DFT results

| formula | space group | case | functional | remark | result | experiment |
|---|---|---|---|---|---|---|
| La-Ti-Cu-Ni compound LaTiCu2Ni2 | P-3m1 | - | PET-OMat-S (machine-learned potential) | - | elastic tensor component C44 9.79 GPa; Poisson's ratio (Hill) 0.434; isotropic aggregate V_P 3.925 km s⁻¹; shear sound speed (polycrystalline) 1.336 km s⁻¹; Debye temperature from elastic wave velocities 177.3 K | - |
| lead cadmium tin sulfide Pb4CdSnS6 | P2/m | - | DFT-PBEsol | - | mean distance between the lead site and the 6 closest atoms 2.942 angstrom | - |
| CdAu2SiS4 | I-42m | - | MN15-L | - | directionally averaged hole effective mass (harmonic mean) 0.397 m_e | - |
| HfTa2TiO8 | P2/m | at 5 GPa | TASK | - | theoretical band gap 0.00 eV | - |
| silver gold sulfide AgAuS2 | C2/m | - | rev-vdW-DF2 | without LO-TO splitting | ω_max(Γ) 308 1/cm | - |
| titanium vanadium oxide TiVO4 | I-4m2 | -0.75% isotropic strain within the (001) plane | LAK | - | net spin moment 0.17 μB per atom | - |
| nickel lead fluoride NiPbF6 | R-3 | - | DFT-PBEsol | - | atomic volume 13.5 Å³/atom | volume 13.71 Å³/atom (diffraction) |
| FePS4 | C2/m | - | r2SCAN-L | - | density of states N(E) averaged over approximately E_F ± 0.2 eV 0.143 states/eV per atom; spin polarization near E_F -96.91 %; maximum local spin moment 1.004 μ_B | - |
| calcium technetium fluoride CaTcF6 | P312 | - | PET-MAD-S 1.6 (machine-learned potential) | - | heat of formation -2.89 eV per atom | - |
| iron palladium germanide Fe5Pd6Ge | Immm | at the lattice parameters of Fe5Ni6Ge | DFT-r2SCAN | - | net spin moment 1.34 μB per atom | - |
| copper niobium antimonide CuNb2Sb3 | P-4m2 | - | DFT-PBEsol | - | bulk modulus B 135 GPa | - |
| W-Cr-Ni compound WCrNi6 | Pmm2 | - | DFT-r2SCAN | - | density of states N(E) averaged over approximately E_F ± 0.4 eV 0.875 states/eV per atom; maximum local spin moment 2.626 μ_B | - |
| Mo-Pd compound MoPd8 | I4/mmm | - | GFN1-xTB (tight binding) | - | atomic volume 16.0 Å³/atom | - |
| IrSbS | P21/c | - | PET-MAD-S 1.6 (machine-learned potential) | without LO-TO splitting | ω_max(Γ) 339 1/cm | - |
| thulium manganese germanide TmMn2Ge2 | I4/mmm | -1.5% isotropic strain within the (110) plane | rMS-RPBEl | - | density of states N(E) averaged over approximately E_F ± 0.2 eV 1.255 states/eV per atom; spin polarization near E_F -73.98 %; maximum local spin moment 2.312 μ_B | unstrained TmMn2Ge2 (I4/mmm): ordered moment 6.63 μB (polycrystal, for Tm, 2 K, neutron powder diffraction) |
| scandium titanium nitride ScTiN2 | P4/mmm | at the lattice parameters of ScZrN2 | DFT-HSE06 | - | density of states N(E) averaged over approximately E_F ± 0.2 eV 0.231 states/eV per atom; ⟨v_F⟩ 7.964 10⁵ m/s | - |
| ZnPb4SeTe4 | Imm2 | - | DFT-r2SCAN | - | theoretical band gap 0.52 eV | - |
| Ta4Pt5Pd | P4/mmm | +1.5% uniaxial strain along [100] | DFT-PBEsol | - | atomic volume 15.8 Å³/atom | - |
| iron chromium oxide Fe2Cr3O12 | P2_1/c | - | DFT-PBEsol | not the ground state | heat of formation -1.59 eV per atom | - |
| iridium telluride Ir2Te | P6_3/mmc | at the lattice parameters of Pt2Te | DFT-r2SCAN | - | average nearest-neighbor distance ⟨d_NN⟩ 2.690 angstrom; mean distance between the iridium site and the 7 closest atoms 2.734 angstrom | - |
| GaB2N2Sb | Fmm2 | - | r2SCAN+rVV10 | - | theoretical band gap 0.00 eV | - |
| AlIn3N3As | P3m1 | at the lattice parameters of In3AlN3P | DFT-HSE06 | - | theoretical band gap 0.00 eV | - |
| scandium mononitride (ScN) | P-6m2 | - | DFT-HSE06 | - | theoretical band gap 0.96 eV | ScN (Fm-3m): band gap 0.9 eV |
| Mg-Rh-Al compound Mg2RhAl | P6_3/mmc | - | DFT-HSE06 | - | frequency of the lowest Γ-point optical mode (negative values denote imaginary frequencies) 93.51 1/cm | - |